| Crystal | Space group | Case | lab value | Method | Result |
|---|---|---|---|---|---|
| BeB2O4 | R-3 | temperature: 300 | - | Boltzmann equation in r2SCAN | mean lattice thermal conductivity in r2SCAN at 300 K 94.1 W/(m K); lattice thermal conductivity in its worst direction at 300 K by the Boltzmann equation in r2SCAN 78.47 W/(m K); ratio of the best direction's lattice thermal conductivity to the worst's at 300 K by the Boltzmann equation in r2SCAN 1.60; mean width of the phonons, as a share of their frequency, at 300 K by the Boltzmann equation in r2SCAN 0.23 %; share of the lattice thermal conductivity that is tunnelling between modes at 300 K by the Boltzmann equation in r2SCAN 1.16 % |
| HfCaO3 | R-3 | temperature: 300 | - | Boltzmann equation in r2SCAN | mean lattice thermal conductivity in r2SCAN at 300 K 9.7 W/(m K); lattice thermal conductivity in its worst direction at 300 K by the Boltzmann equation in r2SCAN 8.02 W/(m K); ratio of the best direction's lattice thermal conductivity to the worst's at 300 K by the Boltzmann equation in r2SCAN 1.31; mean width of the phonons, as a share of their frequency, at 300 K by the Boltzmann equation in r2SCAN 1.74 %; share of the lattice thermal conductivity that is tunnelling between modes at 300 K by the Boltzmann equation in r2SCAN 3.01 % |
| Pb2Cs2O3 | I213 | temperature: 300 | - | Boltzmann equation in r2SCAN | mean lattice thermal conductivity in r2SCAN at 300 K 0.83 W/(m K); lattice thermal conductivity in its worst direction at 300 K by the Boltzmann equation in r2SCAN 0.83 W/(m K); ratio of the best direction's lattice thermal conductivity to the worst's at 300 K by the Boltzmann equation in r2SCAN 1.00; mean width of the phonons, as a share of their frequency, at 300 K by the Boltzmann equation in r2SCAN 6.37 %; share of the lattice thermal conductivity that is tunnelling between modes at 300 K by the Boltzmann equation in r2SCAN 21.94 % |
| AlCuTe2 | P-4m2 | temperature: 300 | AlCuTe2 (I-42d): thermal conductivity 5.6 W/(m K) (300 K, less the electrons' part) | Boltzmann equation in r2SCAN | mean lattice thermal conductivity in r2SCAN at 300 K 12.9 W/(m K); lattice thermal conductivity in its worst direction at 300 K by the Boltzmann equation in r2SCAN 10.65 W/(m K); ratio of the best direction's lattice thermal conductivity to the worst's at 300 K by the Boltzmann equation in r2SCAN 1.31; mean width of the phonons, as a share of their frequency, at 300 K by the Boltzmann equation in r2SCAN 0.93 %; share of the lattice thermal conductivity that is tunnelling between modes at 300 K by the Boltzmann equation in r2SCAN 0.24 % |
| Ca2TiO4 | Fd-3m | temperature: 300 | - | Boltzmann equation in r2SCAN | mean lattice thermal conductivity in r2SCAN at 300 K 13.1 W/(m K); lattice thermal conductivity in its worst direction at 300 K by the Boltzmann equation in r2SCAN 13.12 W/(m K); ratio of the best direction's lattice thermal conductivity to the worst's at 300 K by the Boltzmann equation in r2SCAN 1.00; mean width of the phonons, as a share of their frequency, at 300 K by the Boltzmann equation in r2SCAN 1.47 %; share of the lattice thermal conductivity that is tunnelling between modes at 300 K by the Boltzmann equation in r2SCAN 4.09 % |
| Cs2CuVTe3S | P-1 | temperature: 300 | - | Boltzmann equation in r2SCAN | mean lattice thermal conductivity in r2SCAN at 300 K 0.30 W/(m K); lattice thermal conductivity in its worst direction at 300 K by the Boltzmann equation in r2SCAN 0.16 W/(m K); ratio of the best direction's lattice thermal conductivity to the worst's at 300 K by the Boltzmann equation in r2SCAN 3.22; mean width of the phonons, as a share of their frequency, at 300 K by the Boltzmann equation in r2SCAN 5.75 %; share of the lattice thermal conductivity that is tunnelling between modes at 300 K by the Boltzmann equation in r2SCAN 30.00 % |
| PdIBr | I-4 | temperature: 300 | - | Boltzmann equation in r2SCAN | mean lattice thermal conductivity in r2SCAN at 300 K 0.84 W/(m K); lattice thermal conductivity in its worst direction at 300 K by the Boltzmann equation in r2SCAN 0.57 W/(m K); ratio of the best direction's lattice thermal conductivity to the worst's at 300 K by the Boltzmann equation in r2SCAN 2.43; mean width of the phonons, as a share of their frequency, at 300 K by the Boltzmann equation in r2SCAN 2.00 %; share of the lattice thermal conductivity that is tunnelling between modes at 300 K by the Boltzmann equation in r2SCAN 11.28 % |
| Cs4TlPb2BiO6 | P21 | temperature: 300 | - | Boltzmann equation in r2SCAN | mean lattice thermal conductivity in r2SCAN at 300 K 0.59 W/(m K); lattice thermal conductivity in its worst direction at 300 K by the Boltzmann equation in r2SCAN 0.53 W/(m K); ratio of the best direction's lattice thermal conductivity to the worst's at 300 K by the Boltzmann equation in r2SCAN 1.24; mean width of the phonons, as a share of their frequency, at 300 K by the Boltzmann equation in r2SCAN 7.97 %; share of the lattice thermal conductivity that is tunnelling between modes at 300 K by the Boltzmann equation in r2SCAN 31.72 % |
| IrP2 | P21/c | temperature: 300 | - | Boltzmann equation in r2SCAN | mean lattice thermal conductivity in r2SCAN at 300 K 51.2 W/(m K); lattice thermal conductivity in its worst direction at 300 K by the Boltzmann equation in r2SCAN 46.27 W/(m K); ratio of the best direction's lattice thermal conductivity to the worst's at 300 K by the Boltzmann equation in r2SCAN 1.16; mean width of the phonons, as a share of their frequency, at 300 K by the Boltzmann equation in r2SCAN 0.32 %; share of the lattice thermal conductivity that is tunnelling between modes at 300 K by the Boltzmann equation in r2SCAN 0.19 % |
| wurtzite ZnS | P63mc | temperature: 300 | ZnS (zincblende, F-43m): thermal conductivity 0.26 W/(cm K) (300 K) | Boltzmann equation in r2SCAN | mean lattice thermal conductivity in r2SCAN at 300 K 36.8 W/(m K); lattice thermal conductivity in its worst direction at 300 K by the Boltzmann equation in r2SCAN 36.33 W/(m K); ratio of the best direction's lattice thermal conductivity to the worst's at 300 K by the Boltzmann equation in r2SCAN 1.04; mean width of the phonons, as a share of their frequency, at 300 K by the Boltzmann equation in r2SCAN 1.85 %; share of the lattice thermal conductivity that is tunnelling between modes at 300 K by the Boltzmann equation in r2SCAN 0.20 % |
| BeGeAs2 | I-42d | temperature: 300 | - | Boltzmann equation in r2SCAN | mean lattice thermal conductivity in r2SCAN at 300 K 45.9 W/(m K); lattice thermal conductivity in its worst direction at 300 K by the Boltzmann equation in r2SCAN 45.24 W/(m K); ratio of the best direction's lattice thermal conductivity to the worst's at 300 K by the Boltzmann equation in r2SCAN 1.02; mean width of the phonons, as a share of their frequency, at 300 K by the Boltzmann equation in r2SCAN 0.24 %; share of the lattice thermal conductivity that is tunnelling between modes at 300 K by the Boltzmann equation in r2SCAN 0.30 % |
| CuAu-ordered GaAlAs2 | P-4m2 | temperature: 300 | Al0.5Ga0.5As (alloy, F-43m): thermal conductivity 11 W/(m K) (alloy) | Boltzmann equation in r2SCAN | mean lattice thermal conductivity in r2SCAN at 300 K 43.4 W/(m K); lattice thermal conductivity in its worst direction at 300 K by the Boltzmann equation in r2SCAN 38.94 W/(m K); ratio of the best direction's lattice thermal conductivity to the worst's at 300 K by the Boltzmann equation in r2SCAN 1.17; mean width of the phonons, as a share of their frequency, at 300 K by the Boltzmann equation in r2SCAN 0.33 %; share of the lattice thermal conductivity that is tunnelling between modes at 300 K by the Boltzmann equation in r2SCAN 0.06 % |
| ordered Cs1.5Rb0.5PbSi | P-42c | temperature: 300 | - | Boltzmann equation in r2SCAN | mean lattice thermal conductivity in r2SCAN at 300 K 0.14 W/(m K); lattice thermal conductivity in its worst direction at 300 K by the Boltzmann equation in r2SCAN 0.13 W/(m K); ratio of the best direction's lattice thermal conductivity to the worst's at 300 K by the Boltzmann equation in r2SCAN 1.10; mean width of the phonons, as a share of their frequency, at 300 K by the Boltzmann equation in r2SCAN 7.21 %; share of the lattice thermal conductivity that is tunnelling between modes at 300 K by the Boltzmann equation in r2SCAN 68.11 % |
| ZnTlCsSiTe4 | C2/c | temperature: 300 | - | Boltzmann equation in r2SCAN | mean lattice thermal conductivity in r2SCAN at 300 K 0.23 W/(m K); lattice thermal conductivity in its worst direction at 300 K by the Boltzmann equation in r2SCAN 0.17 W/(m K); ratio of the best direction's lattice thermal conductivity to the worst's at 300 K by the Boltzmann equation in r2SCAN 1.67; mean width of the phonons, as a share of their frequency, at 300 K by the Boltzmann equation in r2SCAN 5.11 %; share of the lattice thermal conductivity that is tunnelling between modes at 300 K by the Boltzmann equation in r2SCAN 44.89 % |
| SnAl2BeAs4 | I-42m | temperature: 300 | - | Boltzmann equation in r2SCAN | mean lattice thermal conductivity in r2SCAN at 300 K 35.4 W/(m K); lattice thermal conductivity in its worst direction at 300 K by the Boltzmann equation in r2SCAN 32.44 W/(m K); ratio of the best direction's lattice thermal conductivity to the worst's at 300 K by the Boltzmann equation in r2SCAN 1.14; mean width of the phonons, as a share of their frequency, at 300 K by the Boltzmann equation in r2SCAN 0.34 %; share of the lattice thermal conductivity that is tunnelling between modes at 300 K by the Boltzmann equation in r2SCAN 0.20 % |
| IrReGeSi2 | Pbcn | temperature: 300 | - | Boltzmann equation in r2SCAN | mean lattice thermal conductivity in r2SCAN at 300 K 5.22 W/(m K); lattice thermal conductivity in its worst direction at 300 K by the Boltzmann equation in r2SCAN 4.78 W/(m K); ratio of the best direction's lattice thermal conductivity to the worst's at 300 K by the Boltzmann equation in r2SCAN 1.23; mean width of the phonons, as a share of their frequency, in r2SCAN at 300 K 1.3 %; share of the lattice thermal conductivity that is tunnelling between modes at 300 K by the Boltzmann equation in r2SCAN 6.00 % |
| ordered Ge0.9Si0.1 | I-4m2 | temperature: 300 | - | Boltzmann equation in r2SCAN | mean lattice thermal conductivity in r2SCAN at 300 K 40.8 W/(m K); lattice thermal conductivity in its worst direction at 300 K by the Boltzmann equation in r2SCAN 29.37 W/(m K); ratio of the best direction's lattice thermal conductivity to the worst's at 300 K by the Boltzmann equation in r2SCAN 1.58; mean width of the phonons, as a share of their frequency, at 300 K by the Boltzmann equation in r2SCAN 0.39 %; share of the lattice thermal conductivity that is tunnelling between modes at 300 K by the Boltzmann equation in r2SCAN 0.44 % |
| MgZnAl4S8 | F-43m | temperature: 300 | - | Boltzmann equation in r2SCAN | mean lattice thermal conductivity in r2SCAN at 300 K 9.7 W/(m K); lattice thermal conductivity in its worst direction at 300 K by the Boltzmann equation in r2SCAN 9.73 W/(m K); ratio of the best direction's lattice thermal conductivity to the worst's at 300 K by the Boltzmann equation in r2SCAN 1.00; mean width of the phonons, as a share of their frequency, at 300 K by the Boltzmann equation in r2SCAN 1.46 %; share of the lattice thermal conductivity that is tunnelling between modes at 300 K by the Boltzmann equation in r2SCAN 5.58 % |
| InMg2SbN4 | I-42m | temperature: 300 | - | Boltzmann equation in r2SCAN | mean lattice thermal conductivity in r2SCAN at 300 K 59.7 W/(m K); lattice thermal conductivity in its worst direction at 300 K by the Boltzmann equation in r2SCAN 46.24 W/(m K); ratio of the best direction's lattice thermal conductivity to the worst's at 300 K by the Boltzmann equation in r2SCAN 1.44; mean width of the phonons, as a share of their frequency, at 300 K by the Boltzmann equation in r2SCAN 0.40 %; share of the lattice thermal conductivity that is tunnelling between modes at 300 K by the Boltzmann equation in r2SCAN 0.23 % |
| ordered Sr0.5Ca0.5TiPd2Sb2 | I-4 | temperature: 300 | - | Boltzmann equation in r2SCAN | mean lattice thermal conductivity in r2SCAN at 300 K 2.49 W/(m K); lattice thermal conductivity in its worst direction at 300 K by the Boltzmann equation in r2SCAN 2.46 W/(m K); ratio of the best direction's lattice thermal conductivity to the worst's at 300 K by the Boltzmann equation in r2SCAN 1.03; mean width of the phonons, as a share of their frequency, at 300 K by the Boltzmann equation in r2SCAN 1.20 %; share of the lattice thermal conductivity that is tunnelling between modes at 300 K by the Boltzmann equation in r2SCAN 6.00 % |
| MgCN2 | R-3m | temperature: 300 | - | Boltzmann equation in r2SCAN | mean lattice thermal conductivity in r2SCAN at 300 K 24.9 W/(m K); lattice thermal conductivity in its worst direction at 300 K by the Boltzmann equation in r2SCAN 23.08 W/(m K); ratio of the best direction's lattice thermal conductivity to the worst's at 300 K by the Boltzmann equation in r2SCAN 1.23; mean width of the phonons, as a share of their frequency, at 300 K by the Boltzmann equation in r2SCAN 1.28 %; share of the lattice thermal conductivity that is tunnelling between modes at 300 K by the Boltzmann equation in r2SCAN 1.05 % |
| PtZrGe | P63mc | temperature: 300 | - | Boltzmann equation in r2SCAN | mean lattice thermal conductivity in r2SCAN at 300 K 6.82 W/(m K); lattice thermal conductivity in its worst direction at 300 K by the Boltzmann equation in r2SCAN 4.93 W/(m K); ratio of the best direction's lattice thermal conductivity to the worst's at 300 K by the Boltzmann equation in r2SCAN 1.57; mean width of the phonons, as a share of their frequency, at 300 K by the Boltzmann equation in r2SCAN 0.70 %; share of the lattice thermal conductivity that is tunnelling between modes at 300 K by the Boltzmann equation in r2SCAN 1.00 % |
| Be2BAsSe2 | Cmc21 | temperature: 300 | - | Boltzmann equation in r2SCAN | mean lattice thermal conductivity in r2SCAN at 300 K 63.9 W/(m K); lattice thermal conductivity in its worst direction at 300 K by the Boltzmann equation in r2SCAN 57.02 W/(m K); ratio of the best direction's lattice thermal conductivity to the worst's at 300 K by the Boltzmann equation in r2SCAN 1.30; mean width of the phonons, as a share of their frequency, at 300 K by the Boltzmann equation in r2SCAN 0.17 %; share of the lattice thermal conductivity that is tunnelling between modes at 300 K by the Boltzmann equation in r2SCAN 0.20 % |
| AuCs3Si4 | Pmmn | temperature: 300 | - | Boltzmann equation in r2SCAN | mean lattice thermal conductivity in r2SCAN at 300 K 0.52 W/(m K); lattice thermal conductivity in its worst direction at 300 K by the Boltzmann equation in r2SCAN 0.34 W/(m K); ratio of the best direction's lattice thermal conductivity to the worst's at 300 K by the Boltzmann equation in r2SCAN 2.15; mean width of the phonons, as a share of their frequency, at 300 K by the Boltzmann equation in r2SCAN 5.22 %; share of the lattice thermal conductivity that is tunnelling between modes at 300 K by the Boltzmann equation in r2SCAN 13.06 % |